Cu3Ge (copper germanide) (P-6m2), +1.5% biaxial strain parallel to (0001)
functional: DFT-PBEsol
remark: doubtful
energy relative to the unstrained cell: 3.648 meV/atom

γ-TiH (P4_2/mmc), +1.5% biaxial strain parallel to (001)
functional: DFT-PBEsol
volume: 10 Å³ per atom

AuBr (P42/ncm), -1.5% uniaxial strain along [100]
functional: vdW-DF-cx
energy relative to the unstrained cell: 0.076 meV/atom
uniaxial stress, positive in tension: -0.065 GPa

Ba2ZrTe4 (barium zirconium telluride) (I4/mmm)
functional: RPBE
energy of formation: -1.4 eV per atom

Ti4Co5Ni intermetallic (P4/mmm)
functional: DFT-PBEsol
density of states within about 0.2 eV of the Fermi level: 1.141 states/eV per atom
spin polarisation near the Fermi level: -14.99 %
largest spin moment on one atom: 0.407 μB

ZrO2 (zirconium oxide) (Pca2_1)
functional: DFT (LDA)
remark: doubtful: it includes the strain energy of another functional's geometry
energy of formation: -3.8 eV per atom
experiment: ZrO2 (baddeleyite, P21/c): formation enthalpy = -1100.6 kJ/mol, or -3.8022 eV/atom (298 K)

cubic CsPbBr3 (Pm-3m), -1% [110] uniaxial strain
functional: DFT-PBEsol
energy relative to the unstrained cell: 0.200 meV/atom
uniaxial stress, positive in tension: -0.138 GPa

ordered In0.5Ga0.5N (Cm)
functional: HSE06@PBE
calculated band gap: 1.5 eV
experiment: In0.5Ga0.5N (alloy, wurtzite, P63mc): band gap = 1.75 eV (film, 295 K, optical absorption)